Simulation summary

compound & symmetry & case & functional & calculated band gap E$_{g}$ [eV] & measured \\
\hline
spinel Sc$_{2}$MgSe$_{4}$ & No. 227 & - & evGW0@r2SCAN & 2.80 & band gap = 2.3 eV (powder, optical absorption) \\
TaNaN$_{2}$ & No. 166 & at 7.5 GPa & HSE06@PBE & 2.27 & - \\